Computed values

r2SCAN run on FeCo2Ga3 [P4/mmm, no. 123], +3% biaxial strain in the (001) plane, other dimensions held finished: net magnetization = 0.56 μB/atom
r2SCAN run on VGaF3 [Pm-3m, no. 221] finished: net magnetization = 0.00 μB/atom
vdW-DF2 run on MnFe3Al2 [Cmmm, no. 65] finished: net magnetization = 0.25 μB/atom
r²SCAN+rVV10 run on rokühnite (H4FeO2Cl2), +3% uniaxial strain along [001] finished: net magnetization = 0.44 μB/atom; vs measured: unstrained H4FeO2Cl2 (C2/m): saturation moment per atom = 0.4722 μB (in a saturating field, 4 K, static-field magnetization)
r2SCAN run on NpRh2Ge2 [I4/mmm, no. 139], +1% biaxial strain in the (110) plane finished: net magnetization = 0.87 μB/atom
HSE06 run on NaRuBiSbO6 [R3, no. 146], +2.4% biaxial strain in the (0001) plane, other dimensions held finished: net magnetization = 0.10 μB/atom
optPBE-vdW run on Na2RuBr6 [R-3, no. 148], on the lattice of Ag2RuBr6 finished: net magnetization = 0.22 μB/atom
r2SCAN run on Sr4Co5Pd3Sn2Ge6 [Fmm2, no. 42] (remark: doubtful) finished: net magnetization = 0.35 μB/atom